crystal; space group; case; functional; remark; result; lab value
L12 Pt3Cr(311) surface; -; 3.5 Å film; vdW-DF-cx; doubtful: it includes the strain energy of another functional's geometry; surface energy per unit area 2.67 J/m^2; -
TaNbO5; P21/m; -; HSE06@PBE; -; theoretical minimum direct band gap 4.769 eV; -
InSiS3; C2/m, No. 12; 2D sheet, 2 layers; r2SCAN+D3(BJ); -; theoretical minimum direct band gap 1.967 eV; -
InAgSeTe(11-20) surface; R3m, No. 160; 6.7 Å film; BEEF-vdW; doubtful: it includes the strain energy of another functional's geometry; surface energy per unit area 0.21 J/m^2; -
PbLi2Rb2O4(010) surface; C2/m, No. 12; 5.1 Å film; DFT (LDA); -; theoretical energy gap 0.00 eV; -
Y6As2SbBi3; P-1, No. 2; La atom occupying an Y lattice site (next to 3 As and 3 Bi), 1 in 18; hybrid DFT (HSE06); -; energy of substitution -0.12 eV; -
tialite (dialuminium titanium pentaoxide); -; P atom occupying an Al lattice site, 1 in 12; DFT (PBEsol); doubtful: the cell isn't fully relaxed; energy of substitution 5.20 eV; -
niobium tetratelluride; C2/c, No. 15; Cu atom occupying a Nb lattice site, 1 in 6; DFT (PBEsol); -; "a-axis length 9.233 Å; lattice parameter b 9.172 Å; lattice parameter c 6.905 Å; mean distance between the dopant and its 8 nearest neighbours 3.014 Å; change in cell volume per atom 1.993 %"; -
Pd2WHfSi2; Pmn21, No. 31; -; DFT (PBEsol); -; cell volume per atom 14.9 Å³/atom; -
SnGaMg4(101) surface; P4/mmm, No. 123; 15.2 Å film; hybrid DFT (HSE06); -; theoretical energy gap 0.00 eV; -
SnMg2Cs4Si; Amm2, No. 38; -; PET-OMat-S (machine-learned potential); -; "transverse sound velocity v_t of the polycrystalline aggregate 1.154 km/s; θ_D from the mean sound velocity 107.5 K"; -
LiH2N; -; Ni substituting for Li in a sheet, 25% Ni; hybrid DFT (HSE06); -; "theoretical largest energy gap near the Fermi level 3.402 eV; theoretical electronic gap between occupied and empty levels 3.402 eV; net spin magnetic moment per cell 1 μB; largest atomic spin magnetic moment 0.979 μB"; -
Cd3Zn4S4Se3; R3m; neutral Zn-on-Cd antisite (site 2 of 3), 42-atom cell; TM; -; "theoretical largest energy gap near the Fermi level 1.075 eV; theoretical electronic gap between occupied and empty levels 1.075 eV"; -
ZnCdGeO4; Cm, No. 8; -; MACE-MPA-0 (machine-learned potential); -; incompressibility 136 GPa; -
PdAsO4; I41md, No. 109; -; HSEsol; -; theoretical energy gap 0.00 eV; -
gamma-elemental iron; -; substitutional Co dopant, 3.7% Co; DFT (r2SCAN); -; "DOS within ~0.4 eV of E_F 0.884 states/eV per atom; spin polarization near E_F -67.40 %; net spin magnetic moment per cell 75.4 μB; largest atomic spin magnetic moment 2.932 μB"; -
CuCr5Se8; I-4m2; neutral Se vacancy (next to 3 Cr and 1 Cu), 28-atom cell; DFT (r2SCAN); -; "mean outward NN displacement Δr around the defect 0.280 Å; greatest distance moved by any host atom 0.607 Å"; -
PtCo4Ti; F-43m, No. 216; -; DFT (PBEsol); -; "DOS within ~0.4 eV of E_F 1.300 states/eV per atom; spin polarization near E_F -59.59 %; largest atomic spin magnetic moment 1.478 μB"; -
AlCoGe(100) surface; P4/nmm, No. 129; 5.8 Å film; DFT (r2SCAN); -; vacuum work function 4.78 eV; -
Au3Ag4; C2/m; (001) surface, 12.5 Å film; hybrid DFT (HSE06); -; vacuum work function 4.38 eV; -
Al3PdCa3Ge2(10-10) surface; P-62m, No. 189; 6.0 Å film; PET-OMAD-S (machine-learned potential); -; surface energy per unit area 1.09 J/m^2; -
GaInMg14; P4/mmm, No. 123; neutral N at an interstitial site, 64-atom cell; HISS; doubtful; DOS within ~0.4 eV of E_F 0.308 states/eV per atom; -
TmPd2Sn; Fm-3m; -; DFT (PBEsol); -; "a-axis length 6.668 Å; crystal density 11.21 g/cm3; average nearest-neighbour interatomic distance 2.887 Å; closest atom–atom distance 2.887 Å"; a = 6.668 Å (powder X-ray diffraction)
Cu2GeO3; Cc; (010) surface, 15.9 Å film; hybrid DFT (HSE06); doubtful: the cells may differ in a second way, such as a distortion that only some of them made, so their differences needn't come from the stated change; theoretical energy gap 1.54 eV; -